Calculated properties

With DFT (PBEsol), we obtain for AlNbO$_{4}$ (space group No. 30) a cell length a of 4.825 Å, a unit cell dimension b of 4.603 Å, a lattice constant c of 5.449 Å, a crystal density of 5.046 g/cm³, an average distance from each atom to its closest neighbor of 1.886 Å and a smallest first-neighbour distance of aluminum of 1.847 Å.
With DFT (PBEsol), we obtain for sarcopside-type Ni$_{3}$P$_{2}$O$_{8}$ (uniaxially strained by +1% along [010]) a cell length a of 5.757 Å, a unit cell dimension b of 4.710 Å, a lattice constant c of 10.03 Å, a crystal density of 4.471 g/cm³, an average distance from each atom to its closest neighbor of 1.661 Å and a smallest first-neighbour distance of nickel of 1.988 Å. When Ni3P2O8 (P21/c) is measured, a = 5.831, b = 4.698, c = 10.11 Å (powder X-ray Rietveld refinement, on the paper's own axes).
Calculations on Ag$_{2}$PbSnS$_{4}$ (space group No. 12) (uniaxially strained by -1.6% along [100]) with DFT (PBEsol) yield a cell length a of 12.28 Å, a unit cell dimension b of 3.893 Å, a lattice constant c of 6.845 Å, a crystal density of 6.926 g/cm³, an average distance from each atom to its closest neighbor of 2.666 Å and a smallest first-neighbour distance of silver of 2.619 Å.
With r2SCAN meta-GGA, we obtain for RbBSe$_{3}$ (space group No. 14) a cell length a of 7.358 Å, a unit cell dimension b of 12.50 Å, a lattice constant c of 6.224 Å, a crystal density of 3.994 g/cm³, an average distance from each atom to its closest neighbor of 2.354 Å and a β (conventional cell) of 104.6 degrees. Measurements on it find a = 7.279, b = 12.385, c = 6.169 Å (X-ray diffraction, on the paper's own axes).
With DFT (PBEsol), we obtain for sinoite (Si$_{2}$N$_{2}$O) (under biaxial strain of -1.5% in the (001) plane) a cell length a of 8.797 Å, a unit cell dimension b of 5.438 Å, a lattice constant c of 4.882 Å, a crystal density of 2.849 g/cm³, an average distance from each atom to its closest neighbor of 1.665 Å and a smallest first-neighbour distance of oxygen of 1.627 Å. Experiment gives Si2N2O (Cmc21) a = 8.871, b = 5.491, c = 4.85 Å (diffraction, on the paper's own axes). Experiment gives unstrained Si2N2O (orthorhombic, Cmc21) a density of 2.81 g/cm³ (theoretical density).
With DFT (PBE), we obtain for BaSrZrSnO$_{6}$ (space group No. 82) a cell length a of 5.863 Å, a lattice constant c of 8.386 Å, a crystal density of 6.116 g/cm³ and an average distance from each atom to its closest neighbor of 2.222 Å.
With PBE+U, we obtain for Rb2VI6O18 (space group P-1) a cell length a of 7.735 Å, a unit cell dimension b of 7.830 Å and a lattice constant c of 7.831 Å.
With DFT (PBE), we obtain for Cs2AgCrCl6 (space group P-3m1) a cell length a of 7.378 Å, a lattice constant c of 6.642 Å, a crystal density of 3.385 g/cm³, an average distance from each atom to its closest neighbor of 2.678 Å, a smallest first-neighbour distance of chlorine of 2.384 Å and a longest Cl–neighbour distance in the first coordination sphere of 2.384 Å.
Calculations on SnHf$_{3}$O$_{8}$ (space group No. 156) with DFT-LDA yield a cell length a of 6.271 Å, a lattice constant c of 10.23 Å, a crystal density of 3.728 g/cm³, an average distance from each atom to its closest neighbor of 1.917 Å, a smallest first-neighbour distance of hafnium of 1.913 Å and a longest Hf–neighbour distance in the first coordination sphere of 1.924 Å.
Calculations on InGa3 (space group P63/mmc) with DFT (PBE) yield a cell length a of 6.106 Å, a lattice constant c of 5.254 Å, a crystal density of 6.342 g/cm³ and an average distance from each atom to its closest neighbor of 3.003 Å.
Calculations on HfZrN2 (space group P-6m2) (+2.4% biaxial strain in the (0001) plane) with DFT (PBE) yield a cell length a of 3.247 Å, a lattice constant c of 5.418 Å, a crystal density of 9.991 g/cm³, an average distance from each atom to its closest neighbor of 2.307 Å, a smallest first-neighbour distance of hafnium of 2.301 Å and a longest Hf–neighbour distance in the first coordination sphere of 2.301 Å.
With DFT (PBEsol), we obtain for TiSi$_{2}$C$_{3}$ (space group No. 156) (at 20 gigapascals) a cell length a of 2.712 Å, a lattice constant c of 9.151 Å, a crystal density of 3.992 g/cm³, an average distance from each atom to its closest neighbor of 1.796 Å, a smallest first-neighbour distance of carbon of 1.519 Å and a longest C–neighbour distance in the first coordination sphere of 1.632 Å.
With DFT (PBEsol), we obtain for In$_{4}$P$_{2}$AsSb (space group No. 115) (under biaxial strain of +0.75% in the (001) plane) a cell length a of 4.341 Å, a lattice constant c of 12.08 Å, a crystal density of 5.236 g/cm³, an average distance from each atom to its closest neighbor of 2.616 Å, a smallest first-neighbour distance of arsenic of 2.640 Å and a longest As–neighbour distance in the first coordination sphere of 2.640 Å.
With DFT (PBEsol), we obtain for ScZrGa$_{2}$ (space group No. 47) (under biaxial strain of +1% in the (001) plane) a cell length a of 3.074 Å, a unit cell dimension b of 3.964 Å, a lattice constant c of 5.986 Å, a crystal density of 6.274 g/cm³, an average distance from each atom to its closest neighbor of 2.917 Å and a smallest first-neighbour distance of scandium of 2.913 Å.
Calculations on RbSmNiTe3 (space group Cmcm) with DFT (PBE) yield a cell length a of 4.362 Å, a unit cell dimension b of 17.85 Å and a lattice constant c of 10.70 Å.
With r2SCAN meta-GGA, we obtain for ReSnS$_{2}$Te$_{2}$ (space group No. 44) a cell length a of 6.919 Å, a unit cell dimension b of 8.489 Å, a lattice constant c of 11.44 Å, a crystal density of 6.174 g/cm³, an average distance from each atom to its closest neighbor of 2.535 Å and a smallest first-neighbour distance of tellurium of 2.750 Å.
With DFT (PBEsol), we obtain for Sn3Si5 (space group Cm) a cell length a of 13.83 Å, a unit cell dimension b of 4.085 Å, a lattice constant c of 7.168 Å, a crystal density of 4.132 g/cm³, an average distance from each atom to its closest neighbor of 2.465 Å and a β (conventional cell) of 99.73 degrees.
Calculations on CoNi$_{3}$Ge$_{2}$Si$_{2}$ (space group No. 6) with r2SCAN meta-GGA yield a cell length a of 5.269 Å, a unit cell dimension b of 3.281 Å, a lattice constant c of 5.764 Å, a crystal density of 7.273 g/cm³, an average distance from each atom to its closest neighbor of 2.290 Å and a β (conventional cell) of 90.07 degrees.
With r2SCAN meta-GGA, we obtain for TiCu3O4 (space group P2/m) a cell length a of 5.456 Å, a unit cell dimension b of 2.960 Å, a lattice constant c of 6.006 Å, a crystal density of 5.465 g/cm³, an average distance from each atom to its closest neighbor of 1.869 Å and a β (conventional cell) of 108.6 degrees.
With DFT (PBEsol), we obtain for YNi$_{5}$ (space group No. 191) (under biaxial strain of +2% in the (0001) plane) a cell length a of 4.905 Å, a lattice constant c of 3.846 Å, a crystal density of 7.923 g/cm³, an average distance from each atom to its closest neighbor of 2.462 Å, a smallest first-neighbour distance of yttrium of 2.832 Å and a longest Y–neighbour distance in the first coordination sphere of 3.117 Å. Experiment gives unstrained YNi5 (CaCu5 type, P6/mmm) a density of 7.76 g/cm³ (X-ray density from lattice constants). Experiment gives unstrained YNi5 (P6/mmm) a = 4.892, c = 3.975 Å.
With r2SCAN meta-GGA, we obtain for LaPt$_{3}$Ga$_{2}$ (space group No. 191) (under biaxial strain of +1% in the (0001) plane) a cell length a of 5.692 Å, a lattice constant c of 3.965 Å, a crystal density of 12.89 g/cm³, an average distance from each atom to its closest neighbor of 2.693 Å, a smallest first-neighbour distance of platinum of 2.575 Å and a longest Pt–neighbour distance in the first coordination sphere of 2.846 Å.
Calculations on MgCdZnS$_{3}$ (space group No. 156) (under biaxial strain of +2.4% in the (0001) plane) with DFT (PBE) yield a cell length a of 4.114 Å, a lattice constant c of 19.45 Å, a crystal density of 3.474 g/cm³, an average distance from each atom to its closest neighbor of 2.444 Å, a smallest first-neighbour distance of zinc of 2.355 Å and a longest Zn–neighbour distance in the first coordination sphere of 2.473 Å.
With DFT (PBE), we obtain for Sr$_{2}$ZnS$_{3}$ (space group No. 62) (under biaxial strain of +2.4% in the (001) plane) a cell length a of 8.741 Å, a unit cell dimension b of 4.192 Å, a lattice constant c of 16.22 Å, a crystal density of 3.764 g/cm³, an average distance from each atom to its closest neighbor of 2.584 Å and a smallest first-neighbour distance of sulfur of 2.335 Å. In the lab, Sr2ZnS3 (Pnma) shows a = 8.458, b = 4.069, c = 16.401 Å (powder, on the paper's own axes).
Calculations on hexagonal Pt$_{2}$Si (uniaxially strained by +3.6% along [0001]) with r2SCAN meta-GGA yield a cell length a of 6.399 Å, a lattice constant c of 3.745 Å, a crystal density of 15.69 g/cm³, an average distance from each atom to its closest neighbor of 2.393 Å, a smallest first-neighbour distance of platinum of 2.348 Å and a longest Pt–neighbour distance in the first coordination sphere of 2.890 Å. When unstrained Pt2Si (β, Fe2P type, P-62m) is measured, a = 6.54, c = 3.606 Å and the density is 16.271 g/cm³ (X-ray density).